r2SCAN predicts that Li2HgO2 in No. 139 has a density of 5.86 g/cm³, an energy above competing phases of -128 meV/atom and a cohesive energy of 3.34 eV/atom.
r2SCAN predicts that Ba2MoO5 in No. 62 has a density of 6.12 g/cm³, an energy above competing phases of -31 meV/atom and a cohesive energy of 5.81 eV/atom.
r2SCAN+U gives LiV2O4 in No. 76 a density of 4.07 g/cm³.
r2SCANh gives CaCuN in No. 131 a calculated least direct gap of 1.21 eV, a density of 4.30 g/cm³ and an energy above competing phases of -74 meV/atom.
r2SCAN+U gives Li3Ni4O8 in No. 12 a net moment of 0.07 μB/atom.
r2SCAN+rVV10 predicts that LiVO3 in No. 62 has a volume of 13.2 Å³/atom.
r2SCAN+D3 predicts that GdTeBr in No. 59 has an energy of formation of -1.84 eV/atom.
r2SCANh predicts that RaBaSe2 in R-3m has a calculated band gap of 3.02 eV.
r2SCAN+U gives high-temperature V3O5 in C2/c a largest atomic moment of 1.39 μB, a magnetisation of 0.71 T, a size of the spin polarisation at Fermi level of 100 % and a lead of parallel spins over the best other order of 23 meV per magnetic atom. Experiment gives V3O5 (P2/c) an ordered moment of 0.67 μB (for V, 1.5 K, neutron powder diffraction).
r2SCAN+rVV10 gives Ni3Sb2S2 in No. 12 a volume of 17.0 Å³/atom.
r2SCAN+U gives FeBPO4(OH)2 in P3221 a calculated band gap of 3.32 eV.
r2SCAN+rVV10 predicts that Na2ZrGeSe4 in No. 10 has an energy of formation of -1.19 eV/atom.
PBEsol gives Li15Sr2Ga2 in No. 166 a volume of 21.4 Å³/atom.
r2SCAN predicts that Sc4(SO4)5(S2O3) in No. 1 has a net moment of 0.00 μB/atom.
HSE06 predicts that K2SrPb in No. 194 has a calculated band gap of 0.00 eV.
r2SCAN+U gives CaMnO3 in No. 148 a largest atomic moment of 2.64 μB, a magnetisation of 0.00 T and a lead of parallel spins over the best other order of -22 meV per magnetic atom. Measurements on CaMnO3 (Pnma) find an ordered moment of 2.6 μB (for Mn).